Calculated properties

When TiV2O4 in C2/m, monoclinic is calculated with r2SCAN+U, the maximum local moment m_max is 1.87 Bohr magnetons, the volume magnetization μ_0M is 0.00 T, the magnitude of the spin polarisation of the Fermi-level density of states is 0.00 % and the E(lowest non-FM order) − E(FM) is -122 meV per magnetic atom. When the Zn interstitial in In4Te3 in Pnnm, orthorhombic is calculated with the study of a defect (r2SCAN+rVV10, against HSE06's band edges), the defect formation energy E_f (E_F at midgap, most favorable chemical potentials) is 0.31 eV and the energy to form the interstitial from its elemental reservoir at a mid-gap Fermi level is 0.12 eV. In the lab, Sr2MnGaO5 (Ima2) shows an ordered moment of 3.16 μB (for Mn, neutron powder diffraction). When brownmillerite Sr2MnGaO5 is calculated with r2SCAN, the maximum local moment m_max is 3.15 Bohr magnetons, the volume magnetization μ_0M is 0.00 T and the E(lowest non-FM order) − E(FM) is -52 meV per magnetic atom. When a neutral O vacancy in delafossite LuAgO2 in R-3m is calculated with HSE06, the vacancy-induced change in total magnetic moment is 0.00 Bohr magnetons. We ran r2SCAN+rVV10 on YIn7Se20 in Cm, monoclinic and found that its magnetization M is 0.0 μ_B/atom. When LiY3Zn2 in P-3m1, trigonal is calculated with RPBE, the RPBE adsorption energy of H is -1.09 eV, the RPBE adsorption energy of N is -2.28 eV and the difference in energy of adsorption (H minus N) at the GGA-RPBE level is 1.19 eV. When RuRh in P-3m1, trigonal is calculated with r2SCAN, the ΔE_f is 0.0 eV/atom. We ran r2SCAN+rVV10 on a LiGeSbO5(11-1) slab in Cc, monoclinic and found that its specific surface energy is 1.5 J/m^2. When Na2CdTe2 in Ibam, orthorhombic is calculated with r2SCAN+rVV10, harmonic, the r2SCAN frequency of the lowest optical mode at Γ (negative values denote imaginary frequencies) is 50 1/cm, the r2SCAN maximum zone-center phonon frequency without the nonanalytic correction is 167 1/cm, the minimum r2SCAN phonon frequency at cell-doubling zone-boundary points (negative if imaginary) is 21 1/cm, the phonon ω_min (r2SCAN, negative if imaginary, else 0) is 0 1/cm, the r²SCAN maximum phonon frequency ω_max is 190 1/cm and the r2SCAN phonon frequency averaged over all modes is 102 1/cm. When a TaIrZn(130) slab in Cmcm, orthorhombic is calculated with the study of adsorption in the RPA (on RPBE's orbitals and structures), the RPA energy of atop CO relative to its most stable non-atop site is 0.00 eV. We ran r2SCAN+U on Mg2ZnO3 in P-3m1 and found that its elongation ratio of the Wulff shape is 1, its Wulff shape flatness is 1, its dominant facet family's share of the equilibrium crystal shape (ECS) area is 100 %, its surface energy weighted by Wulff facet area fractions is 1.00 J/m^2, its formation energy of a 5 nm nanoparticle is -2.480 eV/atom and its equilibrium crystal shape (ECS) sphericity Ψ is 0.806. We ran r2SCAN on a dilute Nb solute in MoB3 in R-3m and found that its E_sol(Nb_Mo) is -2.16 eV, its solution energy of Nb on the Mo site at saturation is 0.28 eV and its relaxation volume of Nb on the Mo site is 2.6 Å³. When the (110) surface of CuHg2InS4 in Pmn21 is calculated with the study of adsorption in HSE06 (starting from r2SCAN+rVV10's structures), the E_ads(C) from HSE06 is 4.94 eV. We ran HSE06 on Ba4TiN4 in P-1 and found that its calculated direct band gap is 1.69 eV and its calculated fundamental gap including spin–orbit effects is 1.66 eV. We ran r2SCAN on Pd5Sn2 in P4/mmm, tetragonal and found that its ΔE_f is -0.5 eV/atom. We ran PBEsol on MnAl2 in I4/mmm, tetragonal and found that its compression modulus is 147 GPa. We ran r2SCAN on a SrTeO4(101) slab in Pbcn, orthorhombic and found that its specific surface energy is 0.7 J/m^2. When TiCuIn in P63/mmc is calculated with r2SCAN, the calculated density is 7.51 g/cm³, the energy relative to competing phases is 58 meV/atom, the E_coh per atom is 3.81 eV/atom and the density of states at the Fermi level is 0.71 per eV per atom. We ran r2SCAN on ZrIrCu in Imma, orthorhombic and found that its modulus of elasticity in shear is 86 GPa and its Young's modulus E is 226 GPa. We ran r2SCAN+rVV10 on In3AsSe3 in R3m and found that its compression modulus is 39 GPa. Experimentally, CaFe4As3 (Pnma) has a volume of 15.98 Å³/atom (15 K, diffraction). We ran r2SCAN on CaFe4As3 in Pnma and found that its volume is 17 A^3/atom. When Sr2F5 in Ibam is calculated with r2SCAN (remark: the magnetic order is undecided), the magnetization M is 0.1 μ_B/atom. When a La2TlIn(212) slab in P4/mmm, tetragonal is calculated with r2SCAN, the specific surface energy is 0.8 J/m^2. When CuBSeS in Cc is calculated with HSE06, the volume is 16 A^3/atom.